Computed values

Formula & Symmetry & System & Theory & Remark & Result & measured \\
\hline
B$_3$SbN$_2$As$_2$ & P3m1 & - & DFT (r2SCAN) & - & DOS near E$_F$ (about ±0.2 eV) 0.145 states/eV per atom & - \\
AlC & P6$_3$/mmc & - & DFT (r2SCAN) & without LO-TO splitting & highest-frequency Γ mode without LO–TO splitting 668 cm-1 & - \\
W$_2$S$_3$Se & - & ultrathin sheet, ε$_{biax}$ = +2% in plane & DFT-LDA & - & hole effective mass m$_h$* harmonically averaged over directions 1.414 m_e & - \\
Sb8Te9 & R-3m & - & r2SCAN+D3(BJ) & - & theoretical electronic band gap 0.0 eV & - \\
TiSiO4 & P2 & +3% biaxial strain in the (010) plane & DFT (PBE) & - & lattice constant a 6.102 Å; unit-cell edge length b 5.282 Å; c-axis lattice parameter 9.664 Å; calculated density 2.239 g/cm^3; ⟨d$_{NN}$⟩ 1.690 Å; minimum distance from Si to its nearest neighbors 1.638 Å & - \\
Al$_3$N$_2$P & P3m1 & - & PET-OMat-S (machine-learned potential) & - & ΔE$_f$ -0.9 eV atom⁻¹ & - \\
VMo$_3$Se$_4$Te$_4$ & Cm & - & vdW-DF-C09 & - & DOS near E$_F$ (about ±0.4 eV) 0.449 states/eV per atom & - \\
TiZrBa$_2$O$_6$ & Fm$\bar{3}$m & at 10 gigapascals & DFT-LDA & - & theoretical minimum direct band gap 2.509 eV & - \\
MoW$_3$O$_{12}$ & P4 & - & MACE-MPA-0 (machine-learned potential) & - & softest optical mode frequency at q = 0 (negative if unstable) -100.8 cm-1 & - \\
GeSSe & P2/m & - & PBE+D3(BJ) & - & mean bond length between the Ge site and its 6 nearest neighbours 2.493 Å & - \\
Ni$_2$CoFe$_3$ & P3m1 & - & PET-OMat-S (machine-learned potential) & - & bulk modulus B 63 GPa & - \\
TiZrS$_2$Se$_2$ & P3m1 & -1.5% biaxial strain parallel to (0001) & MACE-MPA-0+D3(BJ) (machine-learned potential) & - & atomic volume 21 Å3/atom & - \\
AlGa$_5$P$_6$ & Pm & - & DFT (PBEsol) & doubtful & electron band mass 0.31 m_e & - \\
WReS$_2$Se$_2$ & P3m1 & - & PBE+D3(BJ) & - & atomic volume 18 Å3/atom & - \\
stishovite (silica) & P4$_2$/mnm & - & DFT (PBE) & - & ΔE$_f$ -2.5 eV atom⁻¹ & formation enthalpy -874.4 kJ/mol, or -3.0207 eV/atom (stishovite, 298 K) \\
tantalum pentoxide & Pmmn & +1.5% biaxial strain parallel to (100) & DFT (PBEsol) & - & first-shell Ta bond distance (max.) 2.228 Å; (100) out-of-plane strain -1.169 % & - \\
SnTi$_2$MnO$_6$ & R3 & +1% biaxial strain parallel to (0001) & SevenNet-0 (machine-learned potential) & - & strain energy per atom 1.932 meV/atom; average of the two in-plane principal stresses (tension taken as positive) 2.546 GPa & - \\
GaCuLi$_2$As$_2$ & R3m & at 10 gigapascals & DFT (PBE) & - & atomic volume 15 Å3/atom & - \\
lutetium monosulfide & F$\bar{4}$3m & - & DFT (PBEsol) & - & atomic volume 26 Å3/atom & LuS (Fm-3m): volume 18.82 Å³/atom (diffraction) \\
GaPtLi$_2$ & F$\bar{4}$3m & - & PET-OMAD-S (machine-learned potential) & - & bulk modulus B 87 GPa & - \\
Ga$_3$InO$_6$ & Cm & +1.2% biaxial strain parallel to (100) & DFT (PBE) & - & lattice constant a 12.35 Å; unit-cell edge length b 3.202 Å; c-axis lattice parameter 6.221 Å; calculated density 5.874 g/cm^3; ⟨d$_{NN}$⟩ 1.935 Å; minimum distance from O to its nearest neighbors 1.864 Å & - \\
HgZnPI & Pmm2 & +2% biaxial strain in the (001) plane & HSE06@PBE & - & theoretical electronic band gap 2.1 eV & - \\
TaAsCl & - & sheet, +3.2% uniaxial strain along a shortest lattice vector & DFT (PBEsol) & doubtful: the cells may differ in a second way, such as a distortion that only some of them made, so their differences needn't come from the stated change & ⟨d$_{NN}$⟩ 2.553 Å; vertical distance between the top and bottom atoms 3.793 Å; minimum distance from As to its nearest neighbors 2.694 Å; first-shell As bond distance (max.) 2.715 Å; resulting in-plane strain in the transverse direction -3.581 % & - \\
CrLi$_5$Ge$_2$O$_8$ & C2 & - & PBE+U & - & lattice constant a 7.526 Å; unit-cell edge length b 7.839 Å; c-axis lattice parameter 6.310 Å; interaxial angle β in the conventional cell 90.50 deg & - \\